DFT results

rigid-ion Morse (force field) gives zinc aluminate spinel ((110)-plane biaxial strain: -1%) an average volume per atom of 9.2 A^3/atom. Experimentally, unstrained ZnAl2O4 (Fd-3m) has a volume of 9.44 Å³/atom (diffraction).
r²SCAN-L gives Y6In2GaP3 (#12) ((010)-plane biaxial strain: +1%) an average volume per atom of 25.9 A^3/atom.
PET-OMat-S (machine-learned potential) gives Ba2CuAl (#160) an average volume per atom of 40.5 A^3/atom.
optB88-vdW gives Ni6AlSi (P4/mmm) an average volume per atom of 11.0 A^3/atom.
GGA-PBEsol predicts that K2CdGeSe4 (#82) has an average volume per atom of 30.0 A^3/atom.
HSE06+D3(BJ) gives TaNbCSe2 (#12) an average volume per atom of 16.2 A^3/atom.
PET-OMat-S (machine-learned potential) predicts that MgHfN2 (#141) has an average volume per atom of 11.3 A^3/atom.
SCAN predicts that NbRuSi (#187) has an average volume per atom of 14.7 A^3/atom.
GGA-PBEsol predicts that nickel disulphide (#58) has an average volume per atom of 14.4 A^3/atom. In the lab, NiS2 (Pa-3) shows a volume of 15.24 Å³/atom (135 K, diffraction).
MS0 gives Sc3As2S (#71) ((100)-plane biaxial strain: -1%) an average volume per atom of 19.5 A^3/atom.
r²SCAN gives HgZn2CdTe4 (#6) an average volume per atom of 31.8 A^3/atom.
MS-B86bl predicts that CaZn3Te4 (#115) has an average volume per atom of 32.5 A^3/atom.
MS2 gives silver tetracyanoborate (#215) an average volume per atom of 18.9 A^3/atom.
r²SCAN+D3(BJ) predicts that In3GaSe2S2 (R3m) (+1.5% uniaxial strain along [11-20]) has an average volume per atom of 26.8 A^3/atom.
LDA predicts that InGa3Al2N6 (#25) has an average volume per atom of 11.6 A^3/atom.
TPSS predicts that rock-salt indium(II) selenide has an average volume per atom of 25.6 A^3/atom.
SCAN predicts that TiFeIrIn (#216) has an average volume per atom of 14.5 A^3/atom.
vdW-DF-C09 gives SrSnO3 (Imma) an average volume per atom of 13.5 A^3/atom. Measurements on SrSnO3 (Pnma) find a volume of 13.07 Å³/atom (diffraction).
rev-vdW-DF2 gives Rb2TaSCl5 (#107) an average volume per atom of 27.7 A^3/atom.
HSE06 predicts that HfPtCuZn (#216) has an average volume per atom of 15.7 A^3/atom.
optB88-vdW predicts that ordered PbSi0.25Ge0.75 (#156) has an average volume per atom of 33.0 A^3/atom.
vdW-DF-cx predicts that AlGaS2F2 (#6) has an average volume per atom of 19.5 A^3/atom.
HSE06 predicts that TaWMoRh (#99) has an average volume per atom of 15.7 A^3/atom.
AM05 predicts that ordered In0.4Ga0.6N (#119) has an average volume per atom of 12.9 A^3/atom.
PET-MAD-S 1.6 (machine-learned potential) predicts that Ba4Au2AsP (#10) has an average volume per atom of 36.9 A^3/atom.
GGA-PBEsol gives ordered Zn0.5Hg0.5Te (#156) ((11-20)-plane biaxial strain: -3%) an average volume per atom of 30.3 A^3/atom.
EAM (force field) predicts that Ag3Pd5Ni2 (Pm) has an average volume per atom of 14.8 A^3/atom.
PBE0 predicts that K2NiF4-type Ca2SiO4 (I4/mmm) (-1% biaxial strain in the (100) plane) has an average volume per atom of 10.4 A^3/atom. In the lab, unstrained Ca2SiO4 (P21/c) shows a volume of 12.32 Å³/atom (diffraction).
r²SCAN predicts that zirconium monotelluride (#187) (under uniaxial strain of +1.5% in the [11-20] direction) has an average volume per atom of 24.4 A^3/atom. Experiment gives unstrained ZrTe (P-6m2) a volume of 23.68 Å³/atom (diffraction).
PET-OMat-S (machine-learned potential) predicts that Ni2Ga2Sn (P-3m1) has an average volume per atom of 15.7 A^3/atom.
r²SCAN-L gives HfPdCuIn (#216) ((110)-plane biaxial strain: +4.5%) an average volume per atom of 17.8 A^3/atom.
HISS predicts that TaIrNi (#194) has an average volume per atom of 13.7 A^3/atom.